Ta<sub>2</sub>SiGe in Pmm2, no. 25, +0.5% axial strain in the [010] direction; r²SCAN; volume 16 Å³ per atom
LaNaGe<sub>2</sub>O<sub>6</sub> in I-42m, no. 121; GGA-PBE (remark: doubtful: it includes the strain energy of another functional's geometry); formation energy -2.1 eV per atom
manganite (HMnO<sub>2</sub>), under 8 GPa; WC; calculated band gap 0.5 eV
CoRh in P3m1, on the lattice of CoFe; GGA-PBEsol; mean distance to the nearest neighbour 2.423 Å; mean distance from the Rh site to its 12 nearest neighbours 2.501 Å
NbTiBa<sub>2</sub>O<sub>6</sub> in P-3m1, no. 164; SevenNet-0 (machine-learned potential); bulk modulus 79 GPa
L21 Ni<sub>2</sub>MnGe, +3% axial strain in the [001] direction; PET-OMat-S (machine-learned potential); energy relative to the unstrained cell -0.381 meV/atom; uniaxial stress, positive in tension -0.321 GPa
Co<sub>7</sub>Mn in P4/mmm, no. 123; MEAM (force field); volume 11 Å³ per atom
FeV2O6 in C2/m; DFT-LDA; magnetic moment 0.4 μB per atom
InAlGa2As2Bi2 in Pm, strained +1.2% in shear between [001] and [010]; PET-OMat-S+D3(BJ) (machine-learned potential); energy relative to the unstrained cell 0.257 meV/atom; shear stress 0.256 GPa
BiI3 in C2/m; PBE+D3(BJ); density 5.749 g/cm³; mean distance to the nearest neighbour 3.090 Å; lattice constant a 7.516 Å; lattice constant b 13.02 Å; lattice constant c 7.390 Å; β of the conventional cell 109.5 °; vs expt.: BiI3 (hexagonal layered, R-3): density 5.8 g/cm³
K3V3C2O12 in P31m; r²SCAN; largest spin moment on one atom 0.780 μB
Ge<sub>2</sub>Au<sub>2</sub>Te<sub>5</sub> in P-3m1, no. 164, P-3m1-ordered, unlike-pair fraction 0%; r²SCAN (remark: doubtful: it includes the strain energy of another functional's geometry); formation energy 0.0 eV per atom
HfGeO4 in Cmmm, +5.4% shear strain between [001] and [100]; GW (G0W0@PBE); calculated band gap 3.2 eV
wurtzite beryllium sulfide in P6<sub>3</sub>mc, no. 186; GGA-PBEsol; calculated band gap 3.4 eV; vs expt.: BeS (F-43m): band gap 5.5 eV
Hg<sub>4</sub>Te<sub>3</sub>Se in P-43m, no. 215, at the lattice parameters of Cd<sub>4</sub>Te<sub>3</sub>Se; GGA-PBE; calculated band gap 0.0 eV
ScTaB2 in Pmn21, +0.75% biaxial strain in the (010) plane; PET-OMat-S (machine-learned potential); volume 12 Å³ per atom
delta3-molybdenum mononitride; optB88-vdW; density of states within about 0.4 eV of the Fermi level 0.412 states/eV per atom
CsLuTi2O6 in Amm2; HSE; calculated band gap 4.3 eV
niobium phosphide in F-43m, no. 216; WC; density of states within about 0.2 eV of the Fermi level 1.107 states/eV per atom; mean Fermi velocity 2.874 10⁵ m/s
wurtzite InSb in P63mc; PBE+D3(BJ); bulk modulus 41 GPa; vs expt.: InSb (F-43m): bulk modulus 48.1 GPa (single crystal, 0 K, ultrasonic pulses)
TiOSe in F-43m; GGA-PBE (remark: without LO-TO splitting); highest zone-center phonon 262 cm⁻¹
AlGaPSb in Pmm2, no. 25, (010)-plane biaxial strain: -1%; PBE0 (remark: doubtful: the step to a band edge, which was taken from another method's bands, may not hold here); calculated smallest direct gap 1.765 eV
Lu5Sn3 in P63/mcm; PET-OMat-S (machine-learned potential); elastic constant C44 45.60 GPa; Poisson's ratio (Hill average) 0.222; longitudinal speed of sound in a polycrystal 3.739 km/s; transverse speed of sound in a polycrystal 2.235 km/s; elastic Debye temperature 246.9 K
NiCuSe<sub>2</sub> in P3m1, no. 156; r²SCAN; density of states within about 0.4 eV of the Fermi level 0.530 states/eV per atom
Si<sub>3</sub>Sn in Fm-3m, no. 225; GGA-PBEsol; calculated band gap 0.0 eV
In4TeSeS2 in Pm, -2.25% biaxial (001) strain at constant perpendicular cell length; MACE-MPA-0 (machine-learned potential) (remark: doubtful: it relaxed to a cell whose proportions differ from the given one's by over 8%); energy relative to the unstrained cell 4.470 meV/atom; mean in-plane stress, positive in tension -1.183 GPa
InAl<sub>4</sub>N<sub>5</sub> in R-3m, no. 166; r²SCAN; calculated band gap 3.6 eV; vs expt.: Al0.8In0.2N (alloy, P63mc): band gap 4.24 eV (film, along c, 300 K, spectroscopic ellipsometry)
Ge<sub>2</sub>ZrHfO<sub>6</sub> in P4/mmm, no. 123; MACE-MPA-0 (machine-learned potential); formation energy -2.2 eV per atom
WSnS<sub>4</sub> in Imma, no. 74, (001)-plane biaxial strain: +0.5%; GGA-PBE; lattice constant a 6.810 Å; lattice constant b 7.816 Å; lattice constant c 10.81 Å; density 4.975 g/cm³; mean distance to the nearest neighbour 2.447 Å; shortest distance from S to its first shell of neighbours 2.377 Å
LaRu2As2 in I4/mmm, on the lattice of LaRu2Si2; GGA-PBE; resistivity times mean free path, ρλ (along c) 10.36 10⁻¹⁶ Ω m²
ZnPbTe<sub>2</sub> in P-4m2, no. 115; GW (G0W0@PBE); calculated smallest direct gap 1.748 eV
potassium niobate in P4mm, no. 99, -2.25% axial strain in the [110] direction; r²SCAN; volume 13 Å³ per atom; vs expt.: unstrained KNbO3 (P4mm): volume 12.98 Å³/atom (diffraction)